Simulation summary

Crystal; Space group; Case; Method; Remark; Result; experiment
Y3PdZn2; P4/mmm, No. 123; (110) face, 9.9 Å thick layer; r²SCAN; -; WF 3.34 eV; -
CrIrAl2; Fm-3m, No. 225; -; PBEsol; -; V/N 13.4 Å3/atom; -
LiTl2GaF6; P-3m1, No. 164; -; SevenNet-l3i5 (machine-learned potential); -; formation energy from the elements -2.42 eV atom⁻¹; -
Cs5AgO2Te; P4/mmm; neutral Ag vacancy, 36-atom cell, from the pure elements; r²SCAN; -; energy of formation 2.06 eV; -
V2MoO6; P42/mnm; (001) surface, 12.3 Å film; PBEsol; doubtful; WF 4.38 eV; -
CaIrO3-type magnesium metagermanate; -; (110) face, 5.4 Å thick layer; PBEsol; -; theoretical E_gap 2.13 eV; bulk MgGeO3 (Pbca): optical gap = 5.68 eV (polycrystal, 295 K, diffuse reflectance)
Hf2PtGa2; C2/m; Y substituting for Hf (10-fold site), 1 in 12; r²SCAN; -; "a 10.11 angstrom; cell length b 4.098 angstrom; unit cell dimension c 9.692 angstrom; average bond length at the dopant site (10 nearest neighbors) 3.049 angstrom; ΔV/V (per-atom volumes) 1.468 %"; -
La6GaSn2; P-62m; (10-10) surface, 21.2 Å film; PBEsol; -; mean density of states in a window of roughly ±0.2 eV centred on E_F 1.218 states/eV per atom; -